DFT results

crystal; space group; case; theory; remark; result; measured
InBiO4; Cmcm; -; PET-OMat-S (machine-learned potential); doubtful: the cell is unstable against strain in DFT; "shear modulus (Hill average) 21.11 GPa; Young's modulus (Hill average) 56.60 GPa; Poisson's ratio (Hill average) 0.341; longitudinal speed of sound in a polycrystal 3.625 km/s; transverse speed of sound in a polycrystal 1.783 km/s; elastic Debye temperature 235.8 K"; -
Fe4Pt; I4/m; spins 120° spiral; AM05; -; magnetic moment 0.00 μB per atom; -
alpha-quartz GeO2; P3_121; uniaxially strained by -2% along [0001]; rigid-ion Morse (force field); -; volume 16.2 Å³ per atom; unstrained GeO2 (P3121): volume = 13.54 Å³/atom (298 K, diffraction)
perovskite TaKO3; -; (110) plane strained biaxially by -1%; DFT (r2SCAN); -; electron effective mass 0.41 electron masses; TaKO3 (Pm-3m): electron mass = 0.5 m_e (density-of-states, degenerate n-type, Schottky barrier tunnelling)
TiZr2HfO8; C222; -; DFT (PBEsol); -; static dielectric constant 21.5; -
In5N2P2Sb; R3m; at 3 GPa; DFT (r2SCAN); -; "lattice constant a 3.913 Å; lattice constant c 50.02 Å; density 5.903 g/cm³; mean distance to the nearest neighbour 2.334 Å; shortest distance from In to its first shell of neighbours 2.125 Å; longest distance from In to its first shell of neighbours 2.518 Å"; -
NiW; Pm-3m; on the lattice of NiMn; DFT (LDA); -; magnetic moment 0.00 μB per atom; -
Ni2Cu7Sn3; Imm2; -; DFT (LDA); -; density of states within about 0.4 eV of the Fermi level 0.363 states/eV per atom; -
InAuSr; Pnma; (001) plane strained biaxially by +0.75%; MS-PBEl; -; theoretical band gap 0.00 eV; -
Cu3Ir; C2/m; (001) biaxial strain, ε∥ = +2%, ε⊥ = 0; DFT (r2SCAN); -; "mean distance to the nearest neighbour 2.593 Å; shortest distance from Cu to its first shell of neighbours 2.585 Å; longest distance from Cu to its first shell of neighbours 2.672 Å"; -
Sc3B2N5; I-4m2; -; B3PW91; -; theoretical smallest direct gap 2.264 eV; -
CoFeNb10; I4/mmm; -; PBEsol+DMFT; -; theoretical band gap 0.00 eV; -
PoSe2; R-3m; +2% uniaxial strain along [1-100]; SCAN; -; theoretical band gap 0.35 eV; -
Ru7Fe; Fm-3m; -; PET-OMat-S (machine-learned potential); -; formation energy 0.15 eV per atom; -
Mg2Hg3ZnS6; P3m1; at 2 GPa; r2SCAN0; -; theoretical smallest direct gap 2.433 eV; -
t-ZrO2; -; -; rSCAN; doubtful; hole mass (harmonic mean over directions) 1.532 m_e; -
Li2BeSiTe4; P1; -; DFT (r2SCAN); doubtful: it includes the strain energy of another functional's geometry; formation energy -0.51 eV per atom; -
Zn2GePbAs4; I-42m; -; DFT (r2SCAN); -; volume 24.5 Å³ per atom; -
In3WMo2O12; C2/m; -; DFT (LDA); -; "density of states within about 0.4 eV of the Fermi level 0.401 states/eV per atom; spin polarisation near the Fermi level 10.91 %; largest spin moment on one atom 0.746 μB"; -
AlAgPtRu; F-43m; -; DFT (r2SCAN); -; "density of states within about 0.2 eV of the Fermi level 0.845 states/eV per atom; mean Fermi velocity 3.837 10⁵ m/s; spin polarisation near the Fermi level -49.48 %; largest spin moment on one atom 1.290 μB"; -
triclinic V2Mg2O7; -; -; SevenNet-0+D3(BJ) (machine-learned potential); -; volume 12.2 Å³ per atom; volume = 12.13 Å³/atom (diffraction)
NbMo5; Cmmm; -; DFT (r2SCAN); -; "density of states within about 0.2 eV of the Fermi level 0.500 states/eV per atom; shear modulus (Hill average) 113.0 GPa; Young's modulus (Hill average) 295.5 GPa; Poisson's ratio (Hill average) 0.307; longitudinal speed of sound in a polycrystal 6.399 km/s; transverse speed of sound in a polycrystal 3.376 km/s"; -
Na2AgTl3S6; C2/m; +0.75% biaxial strain in the (001) plane; sX-LDA; -; theoretical band gap 0.81 eV; -
PtPdNiSi3; Pm; -; hybrid DFT (HSE06); -; theoretical band gap 0.00 eV; -
Fe6Mn; C2/m; uniaxially strained by +3% along [010]; MACE-MPA-0 (machine-learned potential); not the ground state; volume 11.0 Å³ per atom; -
Ag2HfSe3; Cmc21; -; DFT (PBEsol); -; formation energy -0.52 eV per atom; -
C6H6; Pbca; +1.5% biaxial strain in the (010) plane; r2SCAN+D3(BJ); -; "hole mass (harmonic mean over directions) 2.370 m_e; energy relative to the unstrained cell 0.176 meV/atom; mean in-plane stress, positive in tension 0.194 GPa"; -
Sn2C7Si; Cm; -; N12; doubtful: it includes the strain energy of another functional's geometry; formation energy 0.92 eV per atom; -
Ca2LuWO6; C2/m; -; PET-OMAD-S (machine-learned potential); -; volume 12.7 Å³ per atom; -
AlMn; P4/mmm; uniaxially strained by -1.5% along [110]; PET-OMat-S (machine-learned potential); -; "energy relative to the unstrained cell 1.476 meV/atom; uniaxial stress, positive in tension -2.376 GPa"; -
Fe4Pt3Mn; Pmmm; -; DFT (PBEsol); -; bulk modulus 178 GPa; -
RhTeCl; C2/m; -; HSE06+D3; -; volume 23.3 Å³ per atom; -